Formula; Symmetry; Case; Functional; Atomic volume [A^3/atom]; expt.
m-hafnium(IV) oxide; -; ε_biax = +4.5% in the (001) plane; DFT (PBEsol); 12; unstrained HfO2 (P21/c): volume 11.53 Å³/atom (diffraction)
trigonal GeFe4O7; P3; -; PBE+U; 11; -
hexagonal ordered Ge0.5Si0.5O2; P63; ε_biax = -2% in the (0001) plane; rigid-ion Morse (force field); 18; -
Cu3Pt; Fm-3m; -; DFT (PBEsol); 12; -
half-Heusler LuAuSn; -; -; PET-OMAD-S (machine-learned potential); 24; volume 23.58 Å³/atom (diffraction)
tetragonal AlGe2TaO6; P4/mmm; at 5 gigapascals; DFT (PBEsol); 11; -
In2SeS; P-6m2; -; PBE+D3(BJ); 28; -
rhombohedral magnesium tin nitride; R3m; at 7.5 gigapascals; DFT (PBE); 14; -
trigonal LaAgOTe; P3m1; -; DFT (PBE); 26; -
B2 SiCo; -; -; DFT-LDA; 10; -
tetragonal Ba2ZnN2; I4/mmm; -; SevenNet-0 (machine-learned potential); 23; volume 22.51 Å³/atom (diffraction)
tetragonal Li4VO4; I-4; -; DFT-LDA; 12; -
cubic TiCo2Mn; Fm-3m; -; DFT (PBEsol); 12; -
orthorhombic CdGeO2Br2; Pmm2; at 1.5 gigapascals; PBE+D3(BJ); 18; -
monoclinic AlW3; P2/m; -; SevenNet-0 (machine-learned potential); 16; -
BaCrSb2; I4/mmm; +1.5% uniaxial strain along [001]; DFT (PBE); 31; -
orthorhombic SbB2N3; Cmc21; -; SevenNet-l3i5 (machine-learned potential); 10; -
orthorhombic InAl4As4Sb; Imm2; -1.2% [100] uniaxial strain; MACE-MPA-0 (machine-learned potential); 26; -
L12 Pt3Zn; Pm-3m; -; PET-MAD-S 1.6 (machine-learned potential); 15; volume 14.75 Å³/atom (diffraction)
trigonal HgZn3S3Se; P3m1; -; DFT (r2SCAN); 22; -
rhombohedral Sn2Si3C4Ge; R3m; -; rev-vdW-DF2; 15; -
Cu2ZnSnSSe3; Cm; +1% biaxial strain in the (001) plane; PBEsol+D3(BJ); 21; -
tetragonal NaLaHf2O6; P4/mmm; -; DFT (PBEsol); 13; -
β-Cr2N; P-31m; +1.5% biaxial strain in the (0001) plane; DFT (PBEsol); 9; unstrained Cr2N (P-31m): volume 9.97 Å³/atom (diffraction)